DFT results

Q: What does r²SCAN give for ordered PbS0.5Se0.5 (P4/mmm) (+2.4% biaxial strain in the (110) plane)?
A: The cell volume per atom is 29 Å3/atom.

Q: What does r²SCAN+D3(BJ) give for HfSiP2Cl2 (Pm) (at 0.5 GPa)?
A: The cell volume per atom is 23 Å3/atom.

Task: estimate the rev-vdW-DF2 result for SnHfO3 (R-3) (-3% biaxial strain in the (0001) plane).
Answer: cell volume per atom 17 Å3/atom

Task: estimate the PBE result for ordered In0.25Al0.75N (Pm).
Answer: cell volume per atom 12 Å3/atom

Q: What does WC give for B1 SiC?
A: The cell volume per atom is 8 Å3/atom.
In experiments on SiC (51-layer polytype, R3m), the volume is 10.34 Å³/atom (diffraction).

Q: What does r²SCAN give for ZrTiNb2N4 (R3m)?
A: The cell volume per atom is 11 Å3/atom.

Q: What does GFN1-xTB (tight binding) give for zinc-blende AlAs (F-43m)?
A: The cell volume per atom is 22 Å3/atom.
Measurements on AlAs (F-43m) find a volume of 22.67 Å³/atom (diffraction).

Q: What does PET-OMat-S (machine-learned potential) give for NbVO5 (Cm) (at 8 GPa)?
A: The cell volume per atom is 13 Å3/atom.

Task: estimate the PBE result for ErLa2Mn8C6 (Fmmm).
Answer: cell volume per atom 12 Å3/atom

Task: estimate the PET-OMAD-S (machine-learned potential) result for ordered Hf0.5Zr0.5O2 (P2_1) (+1.2% biaxial strain in the (001) plane).
Answer: cell volume per atom 11 Å3/atom

Q: What does PET-OMat-S (machine-learned potential) give for PbTiO2S (P4/mmm) (at 2.5 GPa)?
A: The cell volume per atom is 15 Å3/atom.

Task: estimate the WC result for Cu5FBr4 (I4/mmm).
Answer: cell volume per atom 18 Å3/atom